Calculated properties

r2SCAN meta-GGA run on Ag4P2S7 (110) surface in C2/c, S termination above Ag and 2 S finished: Δz of surface S (positive away from the slab center) = 0.07 Å
r2SCAN meta-GGA run on niobium subcarbide (0001) surface in P-3m1, Nb termination above C finished: Δz of surface Nb (positive away from the slab center) = -0.03 Å
r2SCAN meta-GGA run on sulvanite VCu3S4 in P-43m, electron trapped by its own lattice distortion (remark: no self-trapped carrier was found) finished: self-trapping energy EST = 0.00 eV
r2SCAN meta-GGA run on BaGeO3 in P212121, (011) surface, ending in BaO over O finished: calculated E_gap at the surface = 3.62 eV
r2SCAN+rVV10 run on belloite (CuOHCl) finished: calculated bandgap = 0.9 eV; vs measured: optical gap = 2.4 eV (roughly, taking the absorption edge as indirect, at room temperature, by optical absorption, on a powder)
r2SCAN with HSE06 band edges run on CaP in P-62m, Ca vacancy, site 3g at 0.64 0 0.5, in the growth that favours it most (remark: further charges may be stable) finished: formation energy with the Fermi level at midgap = 1.75 eV
r2SCAN+rVV10 run on Ga2TeSe4 in I4/m, electron trapped by its own lattice distortion finished: self-trapping energy EST = 0.12 eV, trap level below the conduction band edge = 0.79 eV, structural distortion energy ΔE_dist = 0.67 eV
r2SCAN with HSE06 band edges run on Ag2VO6As in P-1, Sr at the Ag position, 2i site at (0.31, 0.6, 0.65) (remark: further charges may be stable) finished: donor level (+/0) above Ev = 2.34 eV, donor level (+/0) below Ec = 0.56 eV
r2SCAN meta-GGA run on Mg3SrSi3 (100) surface in Cmcm, Mg3SrSi3 termination above Mg3SrSi3 finished: direction-averaged surface stress (tensile positive) = 0.5 N/m
PBE0 run on monoclinic hafnia, S at the O position complexed with Si at the Hf position (remark: some electrons of S_O–Si_Hf(-2) may be the host's own; some electrons of Si_Hf(-2) may be the host's own; a level of S_O–Si_Hf may be missing) finished: association energy (positive if bound) for S_O× + Si_Hf′′ ⇌ (S_O–Si_Hf)′′ = 1.05 eV
r2SCAN meta-GGA run on RhYSr3O6 in R-3c, Sr–Y antisite pair, charge: 0 finished: close anti-site pair energy = 1.46 eV
r2SCAN meta-GGA run on α-quartz SiO2 in P3221, Zr on Si's site next to a vacancy of O finished: association energy (positive if bound) for Zr_Si× + Vac_O× ⇌ (Zr_Si–Vac_O)× = 0.08 eV, association energy (positive if bound) for Zr_Si′ + Vac_O× ⇌ (Zr_Si–Vac_O)′ = 0.77 eV
r2SCAN+U run on Ga2CrMoO6 in C2/c, (100) surface, ending in Ga over O finished: local magnetic moment of the topmost Mo atoms = 1.64 μ_B, local magnetic moment of the topmost Cr atoms = 2.37 μ_B
HSE06 hybrid DFT run on AlInCu2Se4 (102) surface in I-4, Se termination above Cu2InAlSe2, from the bulk band edges finished: ionisation energy = 5.8 eV
r2SCAN+rVV10 run on AuCsTe (012) surface in Pmma, Te termination above Cs finished: surface energy = 0.3 J/m^2
r2SCAN meta-GGA run on Ti3Ba2O8 (110) surface in C2/m, O termination above O and BaTi finished: Δz of surface O (positive away from the slab center) = -0.40 Å